Computed values

At the DFT (r2SCAN) level, a Pd8Ag(301) slab [I4/mmm, no. 139] shows a workfunction of 5.13 eV.
At the r2SCAN+rVV10 level, a Sc4Sb3Se(01-15) slab [R-3m, no. 166] shows a surface energy of 0.86 J/m2.
At the DFT (r2SCAN) level, Nb12InSn3 [Pmmm] shows a volume per atom of 18.7 Å³ per atom.
At the DFT (r2SCAN) level, W3Cr [Fm-3m, no. 225] shows a volume per atom of 14.9 Å³ per atom.
According to DFT (r2SCAN), MgTi3N4 [Cmmm, no. 65] (remark: 100% if the elements aren't told apart) has a relative area of the most exposed facet family in the Wulff construction of 66 %.
According to DFT (r2SCAN), Zr5Sb3S [P63/mcm, no. 193] has an elastic shear modulus of 58 GPa and a Young's modulus E of 150 GPa.
At the RPBE level, a Fe3NiAs4(10-1) slab [Pm, no. 6] shows a RPBE ΔE_ads(*O) of 0.38 eV, a DFT-RPBE CO adsorption energy of -1.18 eV and a RPBE adsorption energy of O relative to that of CO of 1.56 eV.
At the hybrid DFT (HSE06) level, AgCd2AlTe4 [I-42m, no. 121] shows a computed energy gap of 1.77 eV.
According to DFT (r2SCAN), a dilute Zr solute in Fe2Co5 [C2/m, no. 12] has a solution enthalpy ΔH_sol of zirconium of 0.58 eV, an enthalpy of solution of Zr at saturation of 1.52 eV and a lattice volume change per dissolved zirconium atom of 10.4 Å3.
At the RPBE level, an InRu2O6(0001) slab [P-3m1, no. 164] shows a RPBE ΔE_ads(*O) of 2.89 eV, a RPBE ΔE_ads(*Cl) of -0.98 eV and a RPBE adsorption energy difference E_ads(O) − E_ads(Cl) of 3.87 eV.
At the DFT (r2SCAN) level, Mg6CdHf(BO3)6 [R-3, no. 148] shows a total magnetic moment per atom of 0.00 μ_B/atom.
At the RPBE level, a BiNiSe(210) slab [P213, no. 198] (without spin polarization) shows a workfunction of 4.42 eV.
According to DFT (r2SCAN), Rh2GeAs [Pmc21, no. 26] has a volume per atom of 15.3 Å³ per atom.
According to r2SCAN+rVV10, double perovskite Pb2MgTeO6 [Fm-3m, no. 225] has a ρ of 8.75 g/cc, an E_hull (compound itself excluded from the hull) of -14 meV atom⁻¹ and an atomization energy per atom of 4.44 eV/atom.
According to hybrid DFT (HSE06), KNbO3 [R-3] has a computed energy gap of 5.57 eV.
At the hybrid DFT (HSE06) level, Sc2Ti2O7 [C2/m, no. 12] shows a computed energy gap of 5.46 eV.
At the DFT (r2SCAN) level, TiCuAl [Amm2, no. 38] shows a volume per atom of 14.5 Å³ per atom.
At the DFT (r2SCAN) level, a Sr3CaTi4O12(201) slab [P4/mmm, no. 123] shows a surface energy of 1.32 J/m2.
According to hybrid DFT (HSE06), Sr2MnZrO6 [Fm-3m] has a formation energy per atom of -2.86 eV/atom.
According to r2SCAN+rVV10, a Cs3HTe2(012) slab [P21/c, no. 14] has a surface energy of 0.25 J/m2.
At the r2SCAN+D4 level, ZnTe [P4/nmm, no. 129] shows a volume per atom of 28.0 Å³ per atom. In experiments on ZnTe (F-43m), the volume is 28.08 Å³/atom (diffraction).
According to DFT (r2SCAN), Ga9Sb8N [P1, no. 1] has an elastic shear modulus of 34 GPa and a Young's modulus E of 84 GPa.
At the DFT (r2SCAN) level, an Er2OsAl4Si2(001) slab [I4/mmm, no. 139] shows a workfunction of 3.14 eV.
According to a hydrogen-like model (on r2SCAN's band mass), a Mo_Bi center in LuBiO4 [P2/c, no. 13] (remark: a hydrogen-like estimate) has a donor ionisation energy EC − ED calculated with HSE06 of 0.00 eV and a deepest defect level from the nearest band edge (HSE06) of 0.00 eV.
At the DFT (r2SCAN) level, Cs2Sn2O3 [I213] shows a bulk modulus B of 22 GPa.
According to the study of a defect (r2SCAN, against HSE06's band edges, with one trapped carrier's self-interaction removed), a F_i center in Sr2SnO4 [Cmce, no. 64] has a defect formation energy at mid-gap under the most favorable growth conditions of 1.16 eV and an interstitial formation energy at mid-gap (elemental reference) of -2.71 eV.
At the r2SCAN+rVV10 level, Nd2CdSb4 [P-4m2, no. 115] shows a ρ of 7.26 g/cc, an E_hull (compound itself excluded from the hull) of 2 meV atom⁻¹ and a Fermi-level density of states of 0.32 per eV per atom.
According to DFT (r2SCAN), a PrRhIn(10-10) slab [P-62m, no. 189] has a surface energy of 1.19 J/m2.
According to an optimally tuned hybrid with spin-orbit coupling, pyrochlore Lu2Ti2O7 has a computed energy gap of 4.68 eV.
According to DFT (r2SCAN), VCo4Be3 [P4/mmm] has a bulk modulus B of 229 GPa.
According to DFT (r2SCAN), Zn2AlO2N [P63mc] has a STH binding energy of 0.128 eV and a hole polaron level above the VBM of 0.88 eV.
According to the study of adsorption in HSE06+D4 (starting from r2SCAN+rVV10's structures), the (0001) surface of hexagonal GeSb4Te7 [P-3m1] (remark: at this coverage) has an E_ads(H) from HSE06+D4 of 0.65 eV.